Simulation summary

PET-OMat-S (machine-learned potential) run on MoIr3 [P63/mmc] finished: average volume per atom = 14.6 Å3/atom [observed: volume = 14.29 Å³/atom (diffraction)]
BEEF-vdW run on YPdZnGe2 [I-4m2] finished: average volume per atom = 18.6 Å3/atom
r2SCAN meta-GGA run on Rb3K3TeS2Se3 [R3], +1.5% uniaxial strain along [1-100] finished: average volume per atom = 37.4 Å3/atom
MACE-MPA-0 (machine-learned potential) run on Au2Pt [Immm] finished: average volume per atom = 17.1 Å3/atom
r2SCAN meta-GGA run on Mg2Si [Fm-3m] finished: average volume per atom = 21.2 Å3/atom [observed: volume = 21.22 Å³/atom (diffraction)]
DFT (PBEsol) run on KNa5H4F2 [Cm] finished: average volume per atom = 14.5 Å3/atom
MS-B86bl run on LaZrPt2Ge2 [P-3m1] finished: average volume per atom = 19.9 Å3/atom
SCAN+rVV10 run on Hf2GaC [R-3m] finished: average volume per atom = 15.7 Å3/atom
rVV10 run on 1T-platinum disulphide [P-3m1], -3% biaxial strain in the (10-10) plane finished: average volume per atom = 18.3 Å3/atom [observed: unstrained PtS2 (P-3m1): volume = 18.26 Å³/atom (diffraction)]
SevenNet-0 (machine-learned potential) run on Nb2Ru [Fmmm] finished: average volume per atom = 17.0 Å3/atom
r²SCAN+D3(BJ) run on Sr2NbO4 [I4/mmm], at 20 GPa finished: average volume per atom = 13.0 Å3/atom
PET-OMat-S (machine-learned potential) run on Nb2RhNiCu2Al2 [P-4m2] finished: average volume per atom = 14.3 Å3/atom
rVV10 run on CdAt2 [R-3m], at 1.5 GPa finished: average volume per atom = 37.3 Å3/atom
PET-OMat-S (machine-learned potential) run on Be2Si2PSb3 [C2] finished: average volume per atom = 22.7 Å3/atom
optPBE-vdW run on Ga2NSb [Pmc21], -2.4% uniaxial strain along [100] finished: average volume per atom = 19.5 Å3/atom
BLYP run on Mg2CdZnO4 [P-4m2], -1% uniaxial strain along [001] finished: average volume per atom = 13.6 Å3/atom
DFT (PBEsol) run on Fe5Ga [C2/m] finished: average volume per atom = 11.3 Å3/atom
DFT-LDA run on K3VO4 [I-42m], +2% biaxial strain in the (001) plane finished: average volume per atom = 18.8 Å3/atom [observed: unstrained K3VO4 (I-42m): volume = 17.82 Å³/atom (diffraction)]
r²SCAN+D4 run on orthorhombic perovskite bismuth indate [Pna21] finished: average volume per atom = 14.0 Å3/atom [observed: volume = 13.99 Å³/atom (diffraction)]
DFT-LDA run on AsSeCl [P63mc] finished: average volume per atom = 22.6 Å3/atom
r2SCAN meta-GGA run on Al3InGa2As2P4 [C2] finished: average volume per atom = 22.0 Å3/atom
rev-vdW-DF2 run on CdZn2SSe2 [Cm], +2% uniaxial strain along [100] finished: average volume per atom = 24.3 Å3/atom
rVV10 run on HfTe2 [P63mc] finished: average volume per atom = 31.9 Å3/atom
DFT-LDA run on WMoSi2 [P-6m2] finished: average volume per atom = 14.3 Å3/atom
r2SCAN meta-GGA run on RbPBr6 [C2/m] finished: average volume per atom = 34.7 Å3/atom
HSE06 hybrid DFT run on IrNi2MgB [P4/mmm] finished: average volume per atom = 12.0 Å3/atom
vdW-DF2 run on Sn2NbTe2 [I4/mmm] finished: average volume per atom = 29.8 Å3/atom
HSE06 hybrid DFT run on In3GaP3Sb [Pmm2] finished: average volume per atom = 26.2 Å3/atom
r²SCAN+SOC run on HfTaPd10 [C2/m] finished: average volume per atom = 15.3 Å3/atom
r²SCAN+D3(BJ) run on MgAl2Se4 [I-42m], +3% biaxial strain in the (001) plane finished: average volume per atom = 25.5 Å3/atom
r2SCAN meta-GGA run on Ti2Nb2Ru [I4/mmm] finished: average volume per atom = 16.2 Å3/atom
MACE-MPA-0 (machine-learned potential) run on ZrTi2Ni3Si3 [P3m1] finished: average volume per atom = 15.1 Å3/atom